First-principles data

With r2SCAN, we obtain for the (11-22) surface of ω-Zr in P6/mmm a surface energy per unit area of 1.81 J/m^2. When Zr (α (hcp), P63/mmc) is measured, the mean surface energy is 1.9 J/m².

With r2SCAN, we obtain for Ir2 W1(010) in Pnma, No. 62 a work function Φ of 5.21 eV.

With r2SCAN, we obtain for Fe5 Ga2 Si1(100) in C2/m, No. 12 a work function Φ of 4.13 eV.

Calculations on strontium thiocyanate in C2/c, No. 15 with HSE06 yield a calculated E_gap of 5.01 eV.

With r2SCAN, we obtain for Hf2 Mn1 in Fd-3m, No. 227 an enthalpy of formation of -0.06 eV/atom.

With r2SCAN, we obtain for full-Heusler Li2TlBi(100) a surface energy per unit area of 0.38 J/m^2.

With HSE06, we obtain for 2H-molybdenum(IV) telluride a calculated E_gap of 1.19 eV. Experiment gives it a band gap of 0.88 eV (2H, 300 K, infrared measurement at ambient conditions).

Calculations on Zn1 Zr2(107) in I4/mmm, No. 139 with r2SCAN yield a work function Φ of 3.73 eV.

Calculations on C1 Mg1 Th1(110) in P4/nmm, No. 129 with r2SCAN yield a work function Φ of 3.16 eV.

Calculations on Os1 Sb5 Ti10(101) in I422, No. 97 with r2SCAN yield a surface energy per unit area of 1.45 J/m^2.

Calculations on BaCrN2 in I-42d with r2SCAN yield an enthalpy of formation of -0.82 eV/atom.

With HSE06, we obtain for Br1 Sb2 Te1 in R-3m, No. 166 a calculated direct band gap of 0.30 eV.

With r2SCAN, we obtain for S1 Se1 Zn2(01-18) in R3m, No. 160 a surface energy per unit area of 0.47 J/m^2.

With r2SCAN, we obtain for BeAl2SiN4 in I-4 an enthalpy of formation of -1.48 eV/atom.

Calculations on ScTiGe in I4/mmm (no spin) with r2SCAN yield an enthalpy of formation of -0.74 eV/atom.

With r2SCAN, we obtain for Cd1 N1 Sc2 in P6_3/mmc, No. 194 a calculated E_gap of 0.00 eV.